Computed values

Calculations on trigonal SrRuTeO<sub>6</sub> in P312 (ε<sub>biax</sub> = -2.25% in the (0001) plane, all other strains zero) with HISS yield a maximum local spin moment of 1.375 μB. With HSE06, we obtain for rhombohedral Mn<sub>2</sub>Fe<sub>3</sub>GaS<sub>8</sub> in R-3m a maximum local spin moment of 4.372 μB. With rVV10, we obtain for C30H16N9 in P-1 a maximum local spin moment of 0.055 μB. Measurements on Ni2SiO4 (Pnma) find an ordered moment of 2.03 μB (for Ni, 2 K, neutron powder diffraction). With PBEsol+U, we obtain for gamma-nickel(II) orthosilicate a maximum local spin moment of 1.671 μB.